With DFT-LDA, we obtain for sodium tetraiodoindate (NaInI<sub>4</sub>) in P3m1, trigonal a C<sub>33</sub> of 33.29 GPa and a C<sub>44</sub> of 9.76 GPa.

With GGA-PBE, we obtain for TlLuTe<sub>2</sub> in R-3m, rhombohedral a C<sub>33</sub> of 52.98 GPa, a C<sub>44</sub> of 23.64 GPa, a Poisson's ratio (Voigt–Reuss–Hill average) of 0.245, a polycrystalline longitudinal sound velocity of 2.740 km/s, an aggregate shear-wave velocity V<sub>S</sub> of 1.592 km/s and a Debye temperature Θ<sub>D</sub> from the average sound velocity of 162.0 K.

With DFT-LDA, we obtain for GeSSe in P3m1, trigonal a C<sub>33</sub> of 33.48 GPa and a C<sub>44</sub> of 11.65 GPa.

Calculations on tantalum nitride (TaN) in P6<sub>3</sub>mc, hexagonal with r²SCAN yield a C<sub>33</sub> of 550.1 GPa, a C<sub>44</sub> of 57.03 GPa, a Poisson's ratio (Voigt–Reuss–Hill average) of 0.364, a polycrystalline longitudinal sound velocity of 5.445 km/s, an aggregate shear-wave velocity V<sub>S</sub> of 2.515 km/s and a Debye temperature Θ<sub>D</sub> from the average sound velocity of 358.7 K.

With vdW-DF-cx, we obtain for YPbPS in P4/mmm, tetragonal a C<sub>33</sub> of 173.3 GPa, a C<sub>44</sub> of 24.32 GPa, a Poisson's ratio (Voigt–Reuss–Hill average) of 0.260, a polycrystalline longitudinal sound velocity of 4.659 km/s, an aggregate shear-wave velocity V<sub>S</sub> of 2.653 km/s and a Debye temperature Θ<sub>D</sub> from the average sound velocity of 303.8 K.

With optB88-vdW, we obtain for ReSSe in P-3m1 a C<sub>33</sub> of 65.28 GPa, a C<sub>44</sub> of 15.41 GPa and a Poisson's ratio (Voigt–Reuss–Hill average) of 0.308.

With GGA-PBE, we obtain for Ba<sub>2</sub>ZrTiO<sub>6</sub> in P4/mmm, tetragonal a C<sub>33</sub> of 280.9 GPa and a C<sub>44</sub> of 99.38 GPa.

Calculations on Y<sub>3</sub>Sc<sub>2</sub>InP<sub>6</sub> in P3m1, trigonal with r²SCAN yield a C<sub>33</sub> of 162.3 GPa, a C<sub>44</sub> of 50.43 GPa, a Poisson's ratio (Voigt–Reuss–Hill average) of 0.257, a polycrystalline longitudinal sound velocity of 6.200 km/s, an aggregate shear-wave velocity V<sub>S</sub> of 3.548 km/s and a Debye temperature Θ<sub>D</sub> from the average sound velocity of 423.9 K.

Calculations on gallium nitride (GaN) with GGA-PBEsol yield a C<sub>33</sub> of 380.3 GPa, a C<sub>44</sub> of 91.14 GPa, a Poisson's ratio (Voigt–Reuss–Hill average) of 0.266, a hardness (Vickers, empirical estimate) of 16.14 GPa, a polycrystalline longitudinal sound velocity of 7.406 km/s and an aggregate shear-wave velocity V<sub>S</sub> of 4.182 km/s. As measured, GaN (P63mc) has a C33 of 389.9 GPa (wurtzite, single crystal, 303 K, resonant ultrasound spectroscopy with laser-Doppler interferometry), a C44 of 105 GPa (single crystal, 300 K), a Poisson's ratio of 0.23 (biaxial strain, survey of literature data, x-ray lattice strain), a Knoop hardness of 10.8 GPa (wurtzite, 300 K), a longitudinal speed of sound of 8 km/s (wurtzite) and a transverse speed of sound of 4.44 km/s (from the single-crystal elastic constants).

With DFT-LDA, we obtain for Al3PAsSb in P3m1 a C<sub>33</sub> of 142.5 GPa, a C<sub>44</sub> of 34.83 GPa, a Poisson's ratio (Voigt–Reuss–Hill average) of 0.261, a hardness (Vickers, empirical estimate) of 6.033 GPa, a polycrystalline longitudinal sound velocity of 5.819 km/s and an aggregate shear-wave velocity V<sub>S</sub> of 3.310 km/s.

Calculations on TiWS<sub>3</sub>Se in P3m1, trigonal with GFN1-xTB (tight binding) yield a C<sub>33</sub> of 91.47 GPa and a C<sub>44</sub> of 3.45 GPa.

With GGA-PBEsol, we obtain for InGaAlP3 in P3m1 (on the lattice of InGaAlAs3) a C<sub>33</sub> of 111.4 GPa, a C<sub>44</sub> of 34.76 GPa, a Poisson's ratio (Voigt–Reuss–Hill average) of 0.168, a polycrystalline longitudinal sound velocity of 5.295 km/s, an aggregate shear-wave velocity V<sub>S</sub> of 3.346 km/s and a Debye temperature Θ<sub>D</sub> from the average sound velocity of 377.0 K.